Formula  Space group  System  Method  Result  experimental value
Pt<sub>2</sub>GeSi  No. 31  -  PBEsol  lattice constant a 3.626 Å; lattice constant b 5.710 Å; lattice constant c 6.001 Å; density 13.12 g/cm³; mean distance to the nearest neighbour 2.458 Å; shortest distance from Pt to its first shell of neighbours 2.419 Å  -
MgGd<sub>2</sub>Ge<sub>2</sub>  No. 127  +0.75% uniaxial strain along [001]  PBE  lattice constant a 7.331 Å; lattice constant c 4.320 Å; density 6.923 g/cm³; mean distance to the nearest neighbour 2.798 Å; shortest distance from Ge to its first shell of neighbours 2.550 Å; longest distance from Ge to its first shell of neighbours 2.550 Å  unstrained MgGd2Ge2 (P4/mbm): a = 7.291, c = 4.283 Å (diffraction)
Ti<sub>2</sub>CdN<sub>2</sub>  No. 99  at 10 GPa  PBEsol  lattice constant a 3.834 Å; lattice constant c 4.928 Å; density 5.413 g/cm³; mean distance to the nearest neighbour 1.998 Å  -
LiMn<sub>3</sub>Co<sub>2</sub>O<sub>8</sub>  No. 8  -  PBE+U  lattice constant a 10.45 Å; lattice constant b 5.833 Å; lattice constant c 5.884 Å; β of the conventional cell 123.8 °  -
Pb<sub>2</sub>Sn<sub>2</sub>S<sub>2</sub>TeSe  No. 25  -  PBE  lattice constant a 4.298 Å; lattice constant b 6.143 Å; lattice constant c 18.22 Å; density 6.368 g/cm³; mean distance to the nearest neighbour 2.900 Å  -
CaRuO<sub>2</sub>Se  No. 123  at 15 GPa  PBE  lattice constant a 3.825 Å; lattice constant c 4.949 Å; density 5.781 g/cm³; mean distance to the nearest neighbour 2.183 Å  -
VMoSi4  P2  -  PBE  lattice constant a 4.607 Å; lattice constant b 12.88 Å; lattice constant c 4.613 Å; β of the conventional cell 119.9 °  -
Ti<sub>2</sub>NbVO<sub>8</sub>  No. 35  -  PBEsol  lattice constant a 6.529 Å; lattice constant b 6.563 Å; lattice constant c 5.919 Å; density 4.813 g/cm³; mean distance to the nearest neighbour 1.949 Å; shortest distance from Nb to its first shell of neighbours 1.969 Å  -
HfV<sub>2</sub>H<sub>4</sub>  No. 88  -1% biaxial strain in the (001) plane  r2SCAN  lattice constant a 5.337 Å; lattice constant c 7.880 Å; density 8.418 g/cm³; mean distance to the nearest neighbour 1.821 Å; shortest distance from V to its first shell of neighbours 1.788 Å; longest distance from V to its first shell of neighbours 1.815 Å  -
Fe3Ni2  C2/m  -  PBEsol  lattice constant a 11.48 Å; lattice constant b 3.972 Å; lattice constant c 2.422 Å; density 8.680 g/cm³; mean distance to the nearest neighbour 2.399 Å; β of the conventional cell 99.31 °  -
Sb4Se3Te3  -  sheet, +1.5% uniaxial strain along a shortest lattice vector  PBE  lattice constant a 4.256 Å; lattice constant b 7.232 Å; mean distance to the nearest neighbour 2.915 Å; height between the outermost atoms 7.241 Å; shortest distance from Sb to its first shell of neighbours 2.803 Å; longest distance from Sb to its first shell of neighbours 3.161 Å  -
CaCd<sub>2</sub>P<sub>2</sub>  No. 164  -0.8% uniaxial strain along [11-20]  PBEsol  lattice constant a 4.251 Å; lattice constant c 6.944 Å; density 5.021 g/cm³; mean distance to the nearest neighbour 2.664 Å; shortest distance from Cd to its first shell of neighbours 2.593 Å; longest distance from Cd to its first shell of neighbours 3.108 Å  unstrained CaCd2P2 (CaAl2Si2 type, P-3m1): a = 4.277, c = 7.031 Å (X-ray diffraction), density 4.87 g/cm³ (X-ray density, X-ray diffraction)
InAgF<sub>2</sub>Cl<sub>2</sub>  No. 99  at 3 GPa  PBE+D3(BJ)  lattice constant a 3.654 Å; lattice constant c 7.464 Å; density 5.524 g/cm³; mean distance to the nearest neighbour 2.415 Å; shortest distance from F to its first shell of neighbours 2.120 Å; longest distance from F to its first shell of neighbours 2.120 Å  -
SnSi3Ge4  I212121  -  r2SCAN  lattice constant a 5.681 Å; lattice constant b 5.692 Å; lattice constant c 22.70 Å; density 4.465 g/cm³; mean distance to the nearest neighbour 2.434 Å  -
Fe<sub>2</sub>GeSi  No. 187  +1% biaxial strain in the (0001) plane  PBEsol  lattice constant a 4.917 Å; lattice constant c 7.626 Å; density 6.627 g/cm³; mean distance to the nearest neighbour 2.377 Å; shortest distance from Ge to its first shell of neighbours 2.403 Å; longest distance from Ge to its first shell of neighbours 2.459 Å  -
AlB<sub>2</sub>N<sub>2</sub>P  No. 8  -  PBE+D3(BJ)  lattice constant a 10.82 Å; lattice constant b 2.903 Å; lattice constant c 4.847 Å; density 2.367 g/cm³; mean distance to the nearest neighbour 1.591 Å; β of the conventional cell 97.52 °  -
Hg<sub>2</sub>Zn<sub>3</sub>SeTe<sub>4</sub>  No. 44  -1.5% biaxial strain in the (001) plane  LDA  lattice constant a 4.240 Å; lattice constant b 4.258 Å; lattice constant c 31.11 Å; density 7.017 g/cm³; mean distance to the nearest neighbour 2.604 Å; shortest distance from Zn to its first shell of neighbours 2.461 Å  -
TaO<sub>2</sub>F  No. 131  at 4.5 GPa  PBE  lattice constant a 3.946 Å; lattice constant c 7.718 Å; density 6.411 g/cm³; mean distance to the nearest neighbour 1.951 Å; shortest distance from Ta to its first shell of neighbours 1.929 Å; longest distance from Ta to its first shell of neighbours 1.973 Å  -
Hf<sub>2</sub>Ti<sub>5</sub>IrSi<sub>8</sub>  No. 6  -  r2SCAN  lattice constant a 6.461 Å; lattice constant b 3.729 Å; lattice constant c 10.04 Å; density 6.958 g/cm³; mean distance to the nearest neighbour 2.497 Å; β of the conventional cell 91.52 °  -
TaNbP<sub>4</sub>  No. 8  +3.6% uniaxial strain along [100]  PBEsol  lattice constant a 9.143 Å; lattice constant b 3.230 Å; lattice constant c 7.478 Å; density 6.917 g/cm³; mean distance to the nearest neighbour 2.467 Å; shortest distance from Nb to its first shell of neighbours 2.554 Å  -
Si5C3Ge2  R3m  -  PBE  lattice constant a 3.081 Å; lattice constant c 50.52 Å; density 3.859 g/cm³; mean distance to the nearest neighbour 2.104 Å  -
MgY<sub>4</sub>ScOs<sub>2</sub>  No. 166  -  PBE  lattice constant a 5.012 Å; lattice constant c 24.74 Å; density 7.454 g/cm³; mean distance to the nearest neighbour 3.049 Å; shortest distance from Os to its first shell of neighbours 3.033 Å; longest distance from Os to its first shell of neighbours 3.599 Å  -
Na3LiI4  P-43m  -  PBEsol  lattice constant a 6.876 Å; density 2.981 g/cm³; mean distance to the nearest neighbour 2.875 Å  -
Hf<sub>2</sub>Ta<sub>3</sub>C<sub>5</sub>  No. 166  +2% biaxial strain in the (0001) plane  PBEsol  lattice constant a 3.244 Å; lattice constant c 38.56 Å; density 13.61 g/cm³; mean distance to the nearest neighbour 2.260 Å; shortest distance from Ta to its first shell of neighbours 2.247 Å; longest distance from Ta to its first shell of neighbours 2.254 Å  -
Ti<sub>2</sub>VCo<sub>3</sub>  No. 156  at 6 GPa  LDA  lattice constant a 2.556 Å; lattice constant c 12.23 Å; density 7.767 g/cm³; mean distance to the nearest neighbour 2.448 Å; mean distance from the Co site to its 12 nearest neighbours 2.505 Å  -
ScPb<sub>2</sub>NbO<sub>6</sub>  No. 25  -  PBE  lattice constant a 4.013 Å; lattice constant b 8.097 Å; lattice constant c 4.448 Å; density 7.448 g/cm³; mean distance to the nearest neighbour 2.041 Å; shortest distance from Nb to its first shell of neighbours 1.807 Å  -
LaBiSc2O6  P3m1  at 2.5 GPa  PBE  lattice constant a 3.642 Å; lattice constant c 11.90 Å; density 6.481 g/cm³; mean distance to the nearest neighbour 2.202 Å  -
Al<sub>3</sub>InP<sub>4</sub>  No. 215  P-42m order  PBE  lattice constant a 5.612 Å; density 3.004 g/cm³; mean distance to the nearest neighbour 2.414 Å  -
Cu<sub>2</sub>CdSnO<sub>4</sub>  No. 99  -  rVV10  lattice constant a 3.876 Å; lattice constant c 7.745 Å; density 6.025 g/cm³; mean distance to the nearest neighbour 2.045 Å  -
Ga<sub>4</sub>TeSe<sub>3</sub>  No. 156  -  PBE+D3(BJ)  lattice constant a 3.857 Å; lattice constant c 15.97 Å; density 5.193 g/cm³; mean distance to the nearest neighbour 2.487 Å; shortest distance from Ga to its first shell of neighbours 2.436 Å; longest distance from Ga to its first shell of neighbours 2.620 Å  -
Ba<sub>4</sub>SrV<sub>5</sub>O<sub>15</sub>  No. 1  -  PBE+U  lattice constant a 5.732 Å; lattice constant b 5.739 Å; lattice constant c 11.73 Å  -
Ba<sub>2</sub>ZrSnO<sub>6</sub>  No. 123  +1% uniaxial strain along [110]  PBEsol  lattice constant a 5.876 Å; lattice constant c 4.161 Å; density 6.710 g/cm³; mean distance to the nearest neighbour 2.243 Å; shortest distance from Zr to its first shell of neighbours 2.074 Å; longest distance from Zr to its first shell of neighbours 2.096 Å  -